Simulation summary

As measured, GdRh3B (Pm-3m) has a volume of 14.64 Å³/atom (diffraction).
Task: estimate the MACE-MPA-0 (machine-learned potential) result for GdRh₃B (space group Pm3̄m, No. 221).
Answer: V/N 15 Å3/atom

In the lab, Mn3GaC (Pm-3m) shows a volume of 11.83 Å³/atom (diffraction).
Task: estimate the PBEsol result for antiperovskite Mn₃GaC (FM).
Answer: V/N 11 Å3/atom

Q: What does PBE give for SnSiO4 (space group R-3m) (at 8 GPa)?
A: The V/N is 21 Å3/atom.

Measurements on InN (P63mc) find a volume of 15.39 Å³/atom (diffraction).
Q: What does PBEsol give for wurtzite InN?
A: The V/N is 16 Å3/atom.

Q: What does PBE give for GaTaSi₂ (space group R3m, No. 160) (8 GPa)?
A: The V/N is 16 Å3/atom.

Task: estimate the PET-OMat-S (machine-learned potential) result for PbRuO₂Se (space group P4/mmm, No. 123) (15 GPa).
Answer: V/N 15 Å3/atom

Q: What does Stillinger-Weber (force field) give for Cd2SeS (space group P-4m2)?
A: The V/N is 26 Å3/atom.

Task: estimate the PBEsol result for ZrSe₂ (space group Pbcn, No. 60).
Answer: V/N 25 Å3/atom